Simulation summary

Calculations on As<sub>2</sub>STe<sub>2</sub> [P2/m, #10] with PBEsol+D3(BJ) yield a calculated bandgap of 0.20 eV.

With PET-MAD-S 1.6 (machine-learned potential), we obtain for Sc<sub>3</sub>GeN<sub>2</sub> [P6<sub>3</sub>/mmc, #194] an isotropic shear modulus μ (Hill approximation) of 119.0 GPa, a Hill Young's modulus E<sub>H</sub> of 280.7 GPa, a C<sub>11</sub> of 289.2 GPa, a C<sub>12</sub> of 72.21 GPa, a C<sub>13</sub> of 62.99 GPa and a C<sub>33</sub> of 338.5 GPa.

With PET-OMat-S (machine-learned potential), we obtain for RePd5Pb [P4/mmm] a ΔE<sub>f</sub> of 0.05 eV/atom.

Calculations on NiCoRuTa [Pmmm, #47] with r²SCAN yield a net magnetization of 0.38 Bohr magnetons per atom.

With PBEsol, we obtain for Sn<sub>2</sub>Co<sub>2</sub>Cu [Pmma, #51] (+1.6% biaxial strain in the (100) plane) a net magnetization of 0.12 Bohr magnetons per atom.

Calculations on AlKSe<sub>2</sub> [I4/mcm, #140] with B3LYP yield a strong-absorption onset (α = 10 μm⁻¹) of 5.075 eV, a reflectance (589 nm) of 13.73 %, a n(589 nm) of 2.177, a k at 589 nm of 0.000, a n(193 nm) of 3.242 and a k at 193 nm of 1.592.

Calculations on Y4HfZr3O14 [R-3m] with SevenNet-0+D3(BJ) (machine-learned potential) (remark: without LO-TO splitting) yield a highest Γ-point phonon frequency of 784 cm^-1.

With PBEsol, we obtain for 4H-germanium carbide (-3% uniaxial strain along [0001]) a mean atomic volume of 11.6 Å³ per atom.

With HSE06, we obtain for NiPd<sub>2</sub>Fe<sub>3</sub> [C2/m, #12] (at 9 GPa) a net magnetization of 1.81 Bohr magnetons per atom.

With PBEsol+DMFT, we obtain for SnCuNa<sub>2</sub>Cl<sub>6</sub> [R3, #146] (at 1 GPa) a maximum dynamically screened moment of a d shell in the paramagnetic state of 0.004 μB, a max. d-shell μ<sub>inst</sub> of 0.202 μB and a quasiparticle mass enhancement 1/Z of 1.000.

Calculations on ordered In<sub>0.5</sub>Ga<sub>0.5</sub>Se [Imma, #74] with HISS yield an electronic density of states near the Fermi level (within about 0.4 eV) of 0.278 states/eV per atom.

With LDA, we obtain for Al<sub>4</sub>NP<sub>2</sub>Sb [P3m1, #156] (on the lattice of Ga4NP2Sb) an electronic density of states near the Fermi level (within about 0.2 eV) of 0.115 states/eV per atom.

With PBEsol, we obtain for CoPt4Ni3Si4 [Pm] an electronic density of states near the Fermi level (within about 0.4 eV) of 0.300 states/eV per atom.

With optB86b-vdW+U, we obtain for SnLuO [P4/nmm, #129] an electronic density of states near the Fermi level (within about 0.2 eV) of 0.195 states/eV per atom.

Calculations on SnSe2 [I4/mcm] with HSE06 yield a calculated bandgap of 0.00 eV. In the lab, SnSe2 (CdI2 type, P-3m1) shows a band gap of 0.97 eV (single crystal, 300 K, indirect, forbidden transitions, optical absorption edge).

Calculations on triclinic CaGe<sub>2</sub>O<sub>5</sub> with MGGAC yield a hole effective mass (harmonic mean over directions) of 2.825 m₀ and a median of the energy distribution of optical transitions of 11.33 eV.

Calculations on Mo2CrTaN4 [P-3m1] with r²SCAN yield a B<sub>0</sub> of 360 GPa.

Calculations on SrSi2-type barium disilicide (at 4.5 GPa) with PBEsol yield a mean atomic volume of 23.2 Å³ per atom. Experimentally, BaSi2 (P-3m1) at ambient pressure has a volume of 25.20 Å³/atom (diffraction).

With PBEsol, we obtain for CuCs<sub>2</sub>Cl<sub>3</sub>Br [I4mm, #107] an electronic density of states near the Fermi level (within about 0.2 eV) of 0.479 states/eV per atom, an isotropic shear modulus μ (Hill approximation) of 6.88 GPa, a Hill Young's modulus E<sub>H</sub> of 18.32 GPa, a C<sub>11</sub> of 29.15 GPa, a C<sub>12</sub> of 16.58 GPa and a C<sub>13</sub> of 10.45 GPa.

Calculations on PbCd<sub>3</sub>S<sub>2</sub>Te<sub>2</sub> [R3m, #160] with r2SCAN+rVV10 yield an electron band mass of 0.20 m₀.

With OFR2, we obtain for PdOsSc<sub>2</sub> [P4/mmm, #123] a mean atomic volume of 16.8 Å³ per atom.

Calculations on Ni<sub>5</sub>S<sub>5</sub>O<sub>3</sub> [Cm, #8] with LDA (remark: doubtful: it includes the strain energy of another functional's geometry) yield a ΔE<sub>f</sub> of -0.66 eV/atom.

Calculations on CuUAs<sub>2</sub> [P4/nmm, #129] with optB88-vdW yield a net magnetization of 0.52 Bohr magnetons per atom. Experiment gives CuUAs2 (P4/nmm) a saturation moment per atom of 0.3175 μB (single crystal, magnetisation).

With r²SCAN, we obtain for chalcopyrite CuAlS2 [I-42d] a cell length a of 5.293 Å, a length of lattice vector c of 10.46 Å, a volumetric mass density of 3.503 g/cc, an average nearest-neighbor distance of 2.272 Å, a shortest Cu nearest-neighbour distance of 2.306 Å and a largest Cu–ligand distance in the first coordination shell of 2.306 Å. Experiment gives CuAlS2 (I-42d) a = 5.323, c = 10.44 Å (chalcopyrite, 298 K) and a density of 3.45 g/cm³.

Calculations on In<sub>4</sub>Al<sub>2</sub>Sr<sub>3</sub> [C2/m, #12] with HSEsol yield a calculated bandgap of 0.00 eV.

With PBEsol, we obtain for Ni2Au2Sn3 [Amm2] a θ<sub>D</sub>^el of 188.2 K.

Calculations on Nb<sub>2</sub>Pb<sub>2</sub>BaO<sub>8</sub> [R3m, #160] with HSEsol yield a calculated bandgap of 4.81 eV.

Calculations on Al<sub>9</sub>Co<sub>2</sub>Sr [P6/mmm, #191] with r²SCAN yield a calculated bandgap of 0.00 eV. When it is measured, the band gap is 0 eV (a metal, no gap).

With PET-OMat-S (machine-learned potential), we obtain for Ni<sub>3</sub>Co<sub>3</sub>FeMn [P4mm, #99] (+3.6% biaxial strain in the (001) plane, other dimensions held) a strain-induced change in total energy of 29.91 meV per atom and a mean in-plane normal stress in the tension-positive convention of 11.38 GPa.

Calculations on Mn5Ga [Cmmm] (+0.5% biaxial strain in the (001) plane) with PBEsol yield a cell length a of 3.836 Å, a lattice parameter b of 9.201 Å, a length of lattice vector c of 3.800 Å, a volumetric mass density of 8.529 g/cc, an average nearest-neighbor distance of 2.381 Å and a shortest Ga nearest-neighbour distance of 2.508 Å.

With LDA, we obtain for CoLa [P6<sub>3</sub>/mmc, #194] (remark: doubtful: the run may have ended in a false, metastable or unconverged electronic or spin state) an electronic density of states near the Fermi level (within about 0.2 eV) of 1.341 states/eV per atom, a Fermi velocity averaged over the Fermi surface of 2.102 10⁵ m/s and a largest single-site spin moment (m<sub>max</sub>) of 0.000 μB.

Calculations on Bi<sub>2</sub>InS<sub>4</sub> [Pbam, #55] with AM05 yield a calculated bandgap of 0.00 eV.